Computed values

zirconium triselenide (P2_1/m, no. 11), -0.8% [001] uniaxial strain by r2SCAN+D3(BJ) -> V/N 24 A^3/atom [lab value: unstrained ZrSe3 (P21/m): volume 23.74 Å³/atom (diffraction)]
ordered W0.5Mo0.5S2, two-dimensional crystal by HSE06 hybrid DFT -> calculated lowest direct band-gap energy E_dir 2.204 eV
Sc2CuInO5 (P3m1, no. 156), pressure: 3 GPa by r2SCAN meta-GGA -> V/N 12 A^3/atom
Nb10Pb7 (P-31m, no. 162) by PET-MAD-S 1.6 (machine-learned potential) (remark: without LO-TO splitting) -> highest Γ-point phonon frequency 229 cm⁻¹